Simulation summary

crystal	space group	case	theory	remark	ω_max(Γ) [cm⁻¹]	measured
MoRh	R-3m	+2% biaxial strain in the (0001) plane, other dimensions held	PET-OMAD-S (machine-learned potential)	without LO-TO splitting	174	-
ordered GaP0.25As0.75	Pmm2, #25	-	PBE	without LO-TO splitting	334	-
wurtzite cadmium selenide	P63mc, #186	uniaxially strained by +1.5% along [11-20]	MACE-MPA-0+D3(BJ) (machine-learned potential)	without LO-TO splitting	174	-
GaAl2N2Sb	P3m1	-	PET-OMat-S (machine-learned potential)	without LO-TO splitting	648	-
ordered Ge0.375Si0.625	Amm2, #38	uniaxially strained by -2.4% along [010]	SevenNet-l3i5 (machine-learned potential)	without LO-TO splitting	438	-
InGaP2	P3m1	+4.5% biaxial strain in the (0001) plane	PET-OMat-S+D3(BJ) (machine-learned potential)	without LO-TO splitting	348	unstrained InGaP2 (alloy, F-43m): highest zone-centre phonon 372 cm⁻¹ (infrared transmission)
InGaPSb	P3m1	-	PBEsol	without LO-TO splitting	326	-
ordered Mg0.5Zn0.5O	R-3m, #166	+1.2% biaxial strain parallel to (0001)	PBEsol	without LO-TO splitting	524	-
intermetallic TaW	Cmmm, #65	(001) biaxial strain, ε∥ = +2.4%, ε⊥ = 0	PET-OMat-S (machine-learned potential)	without LO-TO splitting	165	-
rocksalt titanium nitride	-	+1% biaxial strain parallel to (110)	MEAM (force field)	without LO-TO splitting	544	-
In2Sc3N5	Immm	-	PET-OMAD-S (machine-learned potential)	without LO-TO splitting	601	-
Ti2AgAl5	P2	-	EAM (force field)	without LO-TO splitting	289	-